Simulation summary

## tetragonal TiAu2 [I4/mmm, No. 139]
r²SCAN+D4 results
volume: 16.7 Å³/atom
experiment: volume 16.74 Å³/atom (diffraction)

## hexagonal magnesium diboride
r²SCAN+D3 results
remark: the same as without the splitting, since it is a metal in r²SCAN+D3
highest phonon at Γ with LO-TO splitting: 716 cm⁻¹

## Cu6Sn5 [C2/c]
optB86b-vdW results
bulk modulus: 86 GPa
experiment: bulk modulus 84.4 GPa (ultrasonic pulse-echo)

## ferruccite (NaBF4) [Cmcm], on the r2SCAN structure
RPA results
cohesive energy: 4.72 eV per atom

## FeSi-type manganese monosilicide
GGA-PBEsol results
formation energy: -0.53 eV/atom
experiment: formation enthalpy -14.48 kcal/mol (298 K)

## tetragonal CsO2 [I4/mmm]
PBE0 results
theoretical band gap: 3.07 eV

## cubic HoPt2 [Fd-3m, No. 227]
vdW-DF3-opt2 results
lattice constant a: 7.612 Å
experiment: a = 7.586 Å (diffraction)

## tetragonal lanthanum dicarbide [I4/mmm, No. 139]
GGA-PBE results
volume: 17.1 Å³/atom
experiment: volume 16.95 Å³/atom (diffraction)

## monoclinic tantalum tetrachloride [C2/m, No. 12]
vdW-DF-cx results
lattice constant a: 11.930 Å
lattice constant b: 6.737 Å
lattice constant c: 8.311 Å
cell angle β: 131.63 degrees
experiment: a = 11.898, b = 6.775, c = 8.145 Å (diffraction cell quoted from ICSD 402406, on the paper's own axes)

## PbO-type iron selenide
HSEsol results
Debye temperature: 190 K
experiment: Debye temperature 223 K (in the orthorhombic phase below about 90 K, from the low-temperature heat capacity, on a single crystal)

## hexagonal CeCo3B2 [P6/mmm, No. 191]
AM05 results
formation energy: -0.55 eV/atom

## tetragonal RuIn3 [P4_2/mnm, No. 136], single point on the r2SCAN geometry
G0W0 from HSE06 results
theoretical band gap: 0.55 eV

## rock-salt barium oxide [Fm-3m, No. 225]
B3LYP results
theoretical least direct gap: 3.87 eV
experiment: smallest direct gap 3.98 eV (NaCl type, single crystal, 2 K, direct gap at X point)

## cubic La3S4 [I-43d, No. 220]
rev-vdW-DF2 results
elastic constant C33: 130 GPa
elastic constant C44: 33.9 GPa
elastic constant C66: 33.9 GPa

## alpha-cobalt [P6_3/mmc, No. 194]
r²SCAN0 results
bulk modulus: 125 GPa
experiment: bulk modulus 191.4 GPa (isothermal)

## hexagonal zirconium trichloride [P6_3/mcm, No. 193]
HSE06+D3 results
formation energy: -1.99 eV/atom
experiment: ZrCl3 (phase not stated): formation enthalpy -179 kcal/mol (single crystal, 298.15 K)

## kagome metal CsTi3Bi5
rev-vdW-DF2 results
bulk modulus: 29 GPa

## tetragonal Na2ZnGe2Se6 [I4/mcm, No. 140], after r2SCAN+rVV10 structural relaxation
evGW0 results
theoretical least direct gap: 3.15 eV

## bcc sodium
r²SCAN+D4 results
bulk modulus: 8 GPa
experiment: bulk modulus 7 GPa

## InSb2S4Cl [C2/m]
vdW-DF2 results
lattice constant a: 20.674 Å
lattice constant b: 4.032 Å
lattice constant c: 11.946 Å
cell angle β: 117.82 degrees
experiment: a = 19.877, b = 3.852, c = 11.484 Å (293 K, X-ray diffraction, on the paper's own axes)

## monoclinic RbPb2Cl5 [P2_1/c, No. 14]
PBE0 results
formation energy: -1.49 eV/atom

## orthorhombic calcium tantalum oxynitride [Pmc2_1, No. 26]
rev-vdW-DF2 results
lattice constant a: 7.800 Å
lattice constant b: 5.555 Å
lattice constant c: 5.676 Å

## monoclinic manganese tetraboride [P2_1/c, No. 14]
LDA results
bulk modulus: 303 GPa
experiment: bulk modulus 254 GPa (monoclinic, Peierls-distorted, synchrotron powder X-ray diffraction in diamond anvil cell)

## CsCuZrS3 [Cmcm]
PBE0 results
theoretical least direct gap: 2.25 eV
experiment: band gap 1.42 eV (diffuse reflectance)